crystal & space group & case & functional & remark & mean atomic volume [A^3/atom] & experimental value \\
\hline
B19 PtV & Pmma & +3% uniaxial strain along [001] & PET-OMAD-S (machine-learned potential) & - & 14 & unstrained PtV (P4/mmm): volume 14.08 Å³/atom (diffraction) \\
AlGa3BP5 & Imm2 & - & PBEsol & - & 18 & - \\
PbMg4SeTe4 & I4/mmm & at 4 GPa & LDA & - & 24 & - \\
SnHfS3Se & Pm & - & LDA & - & 22 & - \\
Rh2YCa & Fm-3m & - & r2SCAN+SOC & - & 20 & - \\
BaScAuTe3 & P21/m & - & r²SCAN & - & 31 & - \\
Mn3CoMgO8 & P6_3mc & - & SevenNet-l3i5 (machine-learned potential) & not the ground state & 11 & - \\
Ag2Sr & C2/m & - & SevenNet-l3i5 (machine-learned potential) & - & 27 & Ag2Sr (Imma): volume 25.57 Å³/atom (diffraction) \\
AlTi3B & Pm-3m & - & LDA & - & 15 & - \\
GaIn2Y6P3 & C2/m & - & r²SCAN & - & 26 & - \\
V2MgS5O & Cm & - & LDA & - & 18 & - \\
SnMgBa & P4/nmm & - & r²SCAN & - & 33 & - \\
YHBrI & P6_3mc & at 2 GPa & r2SCAN+D3(BJ) & - & 23 & - \\
SnTi2PbSrO8 & Cm & - & PBEsol & - & 14 & - \\
Hf4BN & Cmmm & - & SevenNet-0 (machine-learned potential) & - & 17 & - \\
Na2KP & Fm-3m & - & PBEsol & - & 23 & - \\